When C4N6 (Cmce, #64) is calculated with DFT-r2SCAN, the net spin moment is 0.0 μ_B/atom.
When Y4Zr3O12 (P-1) is calculated with DD-r2SCANH with spin-orbit coupling, the calculated energy gap is 6.8 eV.
We ran r2SCAN+DMFT at 600 K with no U on the anions, paramagnetic, from the conductivity under 0.5 eV on Ti4ZnN3 (P6_3/mmc, #194) and found that its DMFT plasma frequency from the optical conductivity below 0.5 eV is 3.98 eV.
When Fe8Si(510) (C2/m, #12) is calculated with DFT-r2SCAN, the surface energy per unit area is 2.5 J/m2.
We ran DFT-PBEsol on Th3CeO8 (R-3m, #166) (temperature: 300, grain: 20) and found that its phonon contribution to the thermal conductivity along c at 300 K (Peierls–Boltzmann equation, GGA-PBEsol) is 10.21 W/m-K.
When PZT 75/25 (Pm, #6) is calculated with MPB, on r2SCAN with the gap of HSE06, the min. pitch of two adjacent waveguides operating at 633 nm is 784 nm.
When Cr3Si-type PtMo3(111) is calculated with DFT-r2SCAN, the surface energy per unit area is 2.9 J/m2.
We ran DFT-r2SCAN on the (210) surface of DyRuB2 (Pnma) and found that its vacuum work function is 3.9 eV.
We ran DFT-r2SCAN on Pd9Te4(001) (P2_1/c, #14) and found that its surface energy per unit area is 0.8 J/m2.
When Al11Mn4(01-1) (P-1, #2) is calculated with DFT-r2SCAN, the surface energy per unit area is 1.5 J/m2.
When ScSbS3 (Pnma, #62) is calculated with DFT-r2SCAN, the net spin moment is 0.0 μ_B/atom.
We ran DFT-r2SCAN on rock salt praseodymium mononitride (Fm-3m, #225) and found that its incompressibility is 142 GPa.
We ran linear response in r2SCAN on Ca2Au7Al3 (P2/m) and found that its electron-phonon interaction constant λ is 0.88.
We ran a calculation of effective masses (r2SCAN on HSE06's structure, without spin-orbit coupling) on LiTlC4N4 (P-43m, #215) and found that its energy of the lowest opposite-spin conduction state above the conduction band minimum is 0.00 eV, its CB to CB+1 separation ΔE at the CBM k-point is 0.41 eV, its closest approach in energy of the top valence band to the next lower band around the VBM is 0.00 eV, its smallest principal effective mass of holes is 5.74 m_0, its highest hole effective mass in any crystal direction is 5.74 m_0 and its splitting between the spin-up and spin-down valence band maxima is 0.00 eV.
We ran strained cells' levels (r2SCAN, without spin-orbit coupling) on Cd4HgS5 (R3m, #160) and found that its hole deformation potential is 2.2 eV.
We ran DFT-HSE06 on β-yttrium pyrosilicate and found that its aa component of the lattice thermal conductivity tensor at 300 K (phonon Boltzmann equation, DFT-HSE06) is 11.56 W/m-K, its b-axis lattice thermal conductivity at 300 K (HSE06, phonon BTE) is 7.30 W/m-K, its phonon thermal conductivity along c at 300 K from Boltzmann transport calculations with the HSE06 hybrid functional is 9.38 W/m-K, its Λ_50 at 300 K (phonon BTE, HSE06) is 47.1 nm, its κ_L,avg (300 K, isotopically pure, BTE, HSE06) is 9.43 W/m-K and its relative weight of the four-phonon channel in the scattering of phonons that carry heat, from HSE06-based Boltzmann transport at 300 K is 13.7 %. Experiment gives Y2Si2O7 (C2/m) a thermal conductivity of 6.3 W/(m K) (polycrystal, 295 K, steady-state thermoreflectance).